Computed values

We ran PBEsol+SOC on La₂Lu₂Ge₂O (space group I4/mmm) and found that its calculated band-gap energy is 0.00 eV.
When ZnCd₃TeSe₃ (space group R3m) is calculated with PBE0-1/3, the calculated minimum direct energy gap is 2.632 eV.
When NiAl3 (space group Pmmm) (+1.6% biaxial strain in the (001) plane, other dimensions held) is calculated with vdW-DF (remark: without LO-TO splitting), the ω_max(Γ) is 352 cm^-1.
When LaY3Zn3Ga (space group R-3m) (R-3m order with 25% unlike pairs) is calculated with SevenNet-0 (machine-learned potential), the mean atomic volume is 23.9 Å^3/atom.
When Y₃SnC (space group Pm3̄m) is calculated with r2SCAN meta-GGA, the near-Fermi-level density of states (DOS, window half-width ≈ 0.2 eV) is 0.431 states/eV per atom.
When WCo₄Rh₄ (space group Cm) is calculated with HSE06 hybrid DFT, the calculated band-gap energy is 0.00 eV.
We ran r2SCAN meta-GGA on potassium tetratitanate (space group C2/m) (-2.4% axial strain in the [010] direction) and found that its mean atomic volume is 13.2 Å^3/atom.
We ran WC on MnNi₂Al (space group P4/mmm) and found that its near-Fermi-level density of states (DOS, window half-width ≈ 0.2 eV) is 0.498 states/eV per atom, its avg. Fermi velocity vF is 3.733 10⁵ m/s, its spin polarization around the Fermi energy is -33.35 % and its maximum atom-resolved spin moment is 3.223 μB.
When YSn₃ (space group Cmcm) (pressurized to 2 GPa) is calculated with PET-OMat-S (machine-learned potential), the isotropic shear modulus μ (Hill approximation) is 30.04 GPa, the E_VRH is 78.04 GPa, the Poisson's ratio from the Hill-averaged bulk and shear moduli is 0.299, the polycrystalline longitudinal sound velocity is 3.855 km/s, the transverse acoustic velocity vT in polycrystalline form is 2.065 km/s and the Debye temperature ΘD from the average sound velocity is 231.1 K. In experiments on YSn3 (Pm-3m) at ambient pressure, the Debye temperature is 210 K (calorimetric).
We ran r2SCAN meta-GGA on Ba₂RuFeO₆ (space group P4/mmm) (P4/mmm atomic arrangement with 33% mixed pairs) and found that its near-Fermi-level density of states (DOS, window half-width ≈ 0.4 eV) is 0.188 states/eV per atom, its spin polarization around the Fermi energy is 5.98 %, its maximum atom-resolved spin moment is 3.855 μB and its E − E(Fm3̄m ordering) is 39.04 meV per atom.
When Cd3ZnS4 (space group P-43m) is calculated with HSE06 hybrid DFT, the calculated minimum direct energy gap is 2.420 eV and the directional harmonic mean hole mass ⟨1/mh*⟩⁻¹ is 0.394 m₀.
We ran HSE06 hybrid DFT on Cu2Ga3Sn (space group Cmmm) and found that its near-Fermi-level density of states (DOS, window half-width ≈ 0.2 eV) is 0.296 states/eV per atom.
When W4Se5Te3 (space group Cm) (+3.6% uniaxial strain along [010]) is calculated with r2SCAN+D3(BJ), the calculated band-gap energy is 0.83 eV.
We ran DFT (PBEsol) on Ba₂In₇Sn (space group P4̄m2) (-1% axial strain in the [110] direction) (remark: doubtful) and found that its near-Fermi-level density of states (DOS, window half-width ≈ 0.2 eV) is 0.286 states/eV per atom.
When Zr₃TaSe₈ (space group P3̄m1) is calculated with MS-B86bl, the calculated band-gap energy is 0.00 eV.
When NiCoPd3Al (space group P-6m2) is calculated with TASK, the near-Fermi-level density of states (DOS, window half-width ≈ 0.2 eV) is 0.620 states/eV per atom, the spin polarization around the Fermi energy is -53.92 % and the maximum atom-resolved spin moment is 2.349 μB.
We ran r2SCAN meta-GGA on Cd₃ZnHg₂O₆ (space group C2/m) (C2/m atomic arrangement with 33% mixed pairs) and found that its mean atomic volume is 14.2 Å^3/atom.
We ran OFR2 on ScCuO₃ (space group R3̄c) (remark: doubtful: it includes the strain energy of another functional's geometry) and found that its enthalpy of formation is -1.96 eV/atom.
We ran DFT (PBEsol) on β-Li3PO4 (space group Pmn21) (-2% uniaxial strain along [100]) and found that its low-frequency dielectric constant is 5.4.
When BaIrRhO₆ (space group P3̄1m) is calculated with r2SCAN meta-GGA, the near-Fermi-level density of states (DOS, window half-width ≈ 0.4 eV) is 0.567 states/eV per atom, the spin polarization around the Fermi energy is -2.71 % and the maximum atom-resolved spin moment is 0.091 μB.
When Lu3AlO6 (space group Cmc21) (+3.6% biaxial strain in the (100) plane) is calculated with MS0, the calculated minimum direct energy gap is 4.454 eV.
When WMoRuCo5 (space group C2) is calculated with r2SCAN meta-GGA, the near-Fermi-level density of states (DOS, window half-width ≈ 0.4 eV) is 0.834 states/eV per atom.
We ran HSE06 hybrid DFT on CdTiSeO₆ (space group P3̄1c) and found that its calculated band-gap energy is 3.39 eV.
We ran DFT (PBEsol) on Co₃CuInSb (space group P3m1) and found that its enthalpy of formation is 0.09 eV/atom.
When YBiTe (space group P4/nmm) is calculated with r2SCAN meta-GGA, the enthalpy of formation is -1.19 eV/atom.
We ran DFT (PBEsol) on Cu₂HgGeSeTe₃ (space group Cm) (biaxially strained by -1.2% in the (001) plane) and found that its mean atomic volume is 26.4 Å^3/atom.
When Na₂YAsO₄ (space group P2/m) is calculated with optB88-vdW, the electron effective mass is 0.45 m₀.
When spinel CdAl2O4 (space group Fd-3m) (at 4 GPa) is calculated with HLE17, the electron effective mass is 0.37 m₀.
When ZrCrAs (space group Pnma) is calculated with DFT (PBEsol), the near-Fermi-level density of states (DOS, window half-width ≈ 0.4 eV) is 0.704 states/eV per atom, the isotropic shear modulus μ (Hill approximation) is 86.98 GPa, the E_VRH is 219.1 GPa, the maximum atom-resolved spin moment is 1.815 μB, the Poisson's ratio from the Hill-averaged bulk and shear moduli is 0.260 and the polycrystalline longitudinal sound velocity is 5.916 km/s.
We ran MACE-MPA-0 (machine-learned potential) on V₃Cr₄ (space group R3̄) and found that its isotropic shear modulus μ (Hill approximation) is 94.69 GPa, its E_VRH is 252.0 GPa, its stiffness matrix element C11 is 365.9 GPa, its stiffness matrix element C12 is 172.5 GPa, its stiffness matrix element C13 is 205.2 GPa and its stiffness matrix element C33 is 335.3 GPa.
We ran MVS on NpB₂C (space group R3̄m) and found that its near-Fermi-level density of states (DOS, window half-width ≈ 0.4 eV) is 0.310 states/eV per atom, its spin polarization around the Fermi energy is 41.60 % and its maximum atom-resolved spin moment is 3.604 μB. When it is measured, the ordered moment is 1.05 μB (for Np, 4 K, 237Np Mössbauer spectroscopy).
When AlBNP (space group C2/m) (pressurized to 15 GPa) is calculated with r2SCAN+rVV10, the lattice parameter a is 11.66 angstrom, the cell parameter along the b axis is 3.161 angstrom, the c is 5.525 angstrom, the ρ_calc is 3.019 g/cm^3, the average nearest-neighbour interatomic distance is 1.640 angstrom and the minimum first-shell distance around Al is 1.839 angstrom.